Calculated properties

At the DFT (PBEsol) level, the (11$\bar{2}$0) surface plane of rhombohedral B$_2$NP (R3m) (7.2 Å thick film) shows a mean distance to the nearest neighbour of 1.630 Å, a distance between the film's outermost nuclei of 6.606 Å and a shortest distance between two atoms of 1.475 Å.

According to revPBE, the (11-20) surface of L11 PtPd (R-3m) (9.6 Å film) has a density of states within about 0.2 eV of the Fermi level of 1.835 states/eV per atom.

At the PBE+D3(BJ) level, a neutral tellurium vacancy (VTe) (site 1 of 2) in monoclinic ordered MoS$_{0.75}$Se$_{0.75}$Te$_{0.5}$ (Pm) (24-atom host supercell, chemical potentials taken from the elemental phases) shows a defect formation energy of 2.14 eV.

Experimentally, bulk ZrSiO4 (I41/amd) has a band gap of 7.1 eV (estimate from synchrotron-excited luminescence spectra). At the DFT-LDA level, the (001) surface plane of reidite (zirconium orthosilicate) (5.3 Å thick film) shows a computed band gap of 3.96 eV.

According to DFT (PBE), a neutral oxygen vacancy (VO) (next to 3 Cd and 3 Mg) in trigonal MgCd$_2$O$_3$ (P$\bar{3}$m1) (24-atom host supercell, chemical potentials taken from the elemental phases) has a defect formation energy of 3.68 eV.

In experiments on ZrNi (Cmcm), the volume is 16.65 Å³/atom (diffraction). At the DFT (PBEsol) level, B33 ZrNi shows a volume of 16.1 Å³/atom.

According to DFT (PBE), a neutral carbon vacancy (VC) in Nb$_2$AlC MAX phase (32-atom host supercell, chemical potentials taken from the elemental phases) has a defect formation energy of 2.51 eV.

At the HSE06@PBE level, a sheet of Zn$_3$Pb$_2$SiCl$_{18}$ shows a computed band gap of 2.76 eV.

According to r2SCAN meta-GGA, orthorhombic aluminium niobate (Cmmm) has a volume of 10.3 Å³/atom.

According to DFT (PBE), the (110) surface plane of tetragonal niobium phosphide (I4$_1$md) (7.0 Å thick film) has a work function of 3.90 eV.

At the MACE-MPA-0 (machine-learned potential) level, trigonal SnZn$_3$O$_4$ (P3m1) shows a volume of 13.8 Å³/atom.

At the DFT (PBE) level, orthorhombic scandium niobate (Pmc2$_1$) shows a lattice constant a of 3.346 Å, a lattice constant b of 5.368 Å and a lattice constant c of 7.494 Å.

According to DFT (PBEsol), a (100) film of MoSi2 (about 8 Å thick, with Nb for the outermost Mo) has a work function of 4.70 eV.

Measurements on TiO2 (rutile, P42/mnm) find a mean surface energy of 2.2 J/m² (anhydrous surface). At the revPBE level, the (001) surface plane of rutile titania (P4$_2$/mnm) (5.9 Å thick film) (remark: doubtful: it includes the strain energy of another functional's geometry) shows a surface energy of 0.64 J/m2.

At the DFT (PBE) level, the (11-20) surface of ZnSiN2 (R3m) (4.6 Å film) shows a computed band gap of 1.02 eV.

Experiment gives LiF (Fm-3m) a = 4.017 Å (NaCl type). According to DFT (PBE), LiF (Fm-3m) has a lattice constant a of 4.060 Å.